Computed values

| Formula | Space group | System | expt. | Functional | Remark | Total magnetic moment per atom [μB/atom] |
|---|---|---|---|---|---|---|
| monoclinic FePt | C2/m, No. 12 | - | FePt (P4/mmm): saturation moment per atom 1.7 μB (magnetization) | PBEsol+SOC | - | 1.6 |
| corundum-type V2O3 | - | (10-11) surface plane, 7.9 Å film | - | r2SCAN+D3(BJ) | - | 0.8 |
| VMnCoSi | F-43m | (110) surface, 4.0 Å film | - | DFT (PBEsol) | doubtful | 0.2 |
| cubic Mn2FeGa | Fm-3m, No. 225 | (110) surface plane, 6.1 Å film | - | hybrid DFT (HSE06) | doubtful: the cells may be in different spin or electronic states, so their differences needn't come from the stated change | 2.4 |
| RhPtPd4 | - | thin (001)-oriented layer, about 13 Å thick (on the ordered crystal's own axes), with Cu for the outermost Pd | - | DFT (r2SCAN) | - | 0.5 |
| orthorhombic GdPd2SiGe | Cmcm, No. 63 | - | - | DFT (r2SCAN) | - | 1.4 |
| monoclinic MnS6F2 | C2/m, No. 12 | atomically thin sheet, 1 layer | - | HSE06+D3 | not the ground state | 0.6 |
| orthorhombic MnFe3Co2 | Cmmm, No. 65 | (010) surface plane, 11.9 Å film | - | r2SCAN+rVV10 | - | 2.5 |